Calculated properties

- Ga4Al4N5As3 in P3m1: DFT-r2SCAN atomic volume 15 A^3/atom
- NiAuPd3Ag in P-6m2: DFT-r2SCAN formation energy from the elements 0.1 eV/atom
- Ga4PBi3 in P-43m, lattice parameters set to Ga4AsBi3 values: SCAN calculated electronic band gap 0.0 eV
- LaTiNi2Ge2 in P-3m1: rVV10 (remark: doubtful: it includes the strain energy of another functional's geometry) formation energy from the elements -0.7 eV/atom
- CrCu2 in I4/mmm, lattice parameters set to CrAu2 values: WC total magnetic moment per atom 0.0 μB/atom
- La2YO2 in I4/mmm, [100] axis strained uniaxially by +1.2%: DFT-r2SCAN density of states N(E) averaged over approximately E_F ± 0.2 eV 1.037 states/eV per atom, strain-induced change in total energy 0.991 meV/atom, uniaxial stress (tension positive) 0.876 GPa
- Fe6Co2MnNi in P4mm, P4mm chemical order, 14% hetero-pairs: PBEsol+DMFT largest lasting magnetic moment of any d shell in the paramagnetic regime 2.315 Bohr magnetons, maximum instantaneous local moment of a d shell 2.618 Bohr magnetons
- W2Ta3Ni in P4/mmm: rev-vdW-DF2 density of states N(E) averaged over approximately E_F ± 0.2 eV 0.951 states/eV per atom
- C13H6Se12 in P-1: r²SCAN+D3(BJ) formation energy from the elements 0.4 eV/atom
- C6H6O4 in P21: HSE06+D3 atomic volume 10 A^3/atom; vs experiment: volume = 9.73 Å³/atom (173 K, diffraction)
- Zr3Pd2NiAl3 in P-62m, [11-20] axis strained uniaxially by +0.5%: TASK calculated electronic band gap 0.0 eV
- In3GaTe4 in Pmmm, [010] axis strained uniaxially by -1.6%: DFT-r2SCAN distance from Te to its farthest first-shell neighbor 3.119 angstrom, mean transverse normal strain 0.397 %
- K3TaSeTe3 in R3m, [0001] axis strained uniaxially by +0.5%: DFT-HSE06 CBM effective mass 0.97 m_0
- CaSi2 in P4332: DFT-r2SCAN atomic volume 21 A^3/atom; vs experiment: CaSi2 (P-3m1): volume = 22.25 Å³/atom (diffraction)
- KLaHf2O6 in P4/mmm: DFT-PBEsol CBM effective mass 0.56 m_0
- ZrRu2Si3 in I4/mmm: MACE-MPA-0 (machine-learned potential) (remark: without LO-TO splitting) top zone-centre optical mode 449 cm⁻¹